Simulation summary

- AlInN3Sc (space group P3m1, trigonal), (0001) biaxial strain, ε∥ = +1%, ε⊥ = 0: r2SCANh calculated bandgap 2.85 eV
- C8Nb3Ta5 (space group R3m, rhombohedral), uniaxial strain ∥ [0001]: +1.5%: DFT-PBE calculated bandgap 0.00 eV
- CuO2Sc (space group P4/mmm, tetragonal): DFT-PBE calculated bandgap 0.00 eV; vs experimental value: CuO2Sc (phase not stated): band gap 3.5 eV
- AlLaO3 (space group P3m1, trigonal), keeping the LaScO3 lattice: PBEsol0 calculated bandgap 3.81 eV; vs experimental value: unstrained AlLaO3 (amorphous): band gap 5.6 eV
- Br6K3Mo (space group Fm-3m, cubic): HSE06@PBE calculated bandgap 3.18 eV
- Au2Bi (space group P63/mmc): PBE+D3 calculated bandgap 0.00 eV; vs experimental value: Au2Bi (Fd-3m): band gap 0 eV (a metal, no gap)
- CoRh (space group P-6m2, hexagonal), (0001) biaxial strain, ε = +3%: MS2 calculated bandgap 0.00 eV
- SeTeV, 2D sheet: MS2 calculated bandgap 0.29 eV
- Ag2ZnSnS4 (space group I-4): DFT-PBEsol calculated bandgap 0.37 eV
- CO4Sn (space group P21, monoclinic): HSE06@PBE calculated bandgap 3.49 eV
- NbO6Pb2Sc (space group Amm2, orthorhombic), (100) biaxial strain, ε = +2%: HSEsol calculated bandgap 3.77 eV; vs experimental value: unstrained NbO6Pb2Sc (alloy, Pm-3m): band gap 3.2 eV (optical absorption edge)
- In2PSb (space group R3m), at 8 GPa: DFT-r2SCAN calculated bandgap 0.00 eV
- γ-HTi (space group P42/mmc, tetragonal), (001) biaxial strain, ε = -1.5%: DFT-PBEsol calculated bandgap 0.00 eV
- BiClTe (space group P63mc, hexagonal), (0001) biaxial strain, ε∥ = +4.5%, ε⊥ = 0: GW (G₀W₀@PBE) calculated bandgap 1.55 eV; vs experimental value: unstrained BiClTe (polar hexagonal layered, P63mc): band gap 0.7 eV (optical spectroscopy)
- AlB3N4 (space group Pmm2, orthorhombic), 2 GPa: optB88-vdW calculated bandgap 2.53 eV
- Ge4PbSi4Sn3 (space group Cm, monoclinic), uniaxial strain ∥ [010]: +1%: vdW-DF-C09 calculated bandgap 0.00 eV